mTASK run on β-gallium mononitride finished: hole mass (harmonic mean over directions) = 0.372 m_e; vs lab value: GaN (wurtzite, P63mc): hole mass 0.8 m_e
r2SCAN+D3(BJ) run on Sb2O3 in P21/m, at 6 GPa finished: volume = 14.9 Å³/atom; vs lab value: Sb2O3 (Fd-3m) at ambient pressure: volume 17.10 Å³/atom (diffraction)
r2SCAN+D3(BJ)-ATM run on C10H8As3O6V in C2 finished: calculated band gap = 1.91 eV
r²SCAN run on Ge4Si7C in P3m1, -0.75% biaxial strain in the (0001) plane finished: lattice constant a = 3.761 Å, lattice constant c = 18.71 Å, density = 3.616 g/cm³, mean distance to the nearest neighbour = 2.274 Å, shortest distance from C to its first shell of neighbours = 2.017 Å, longest distance from C to its first shell of neighbours = 2.238 Å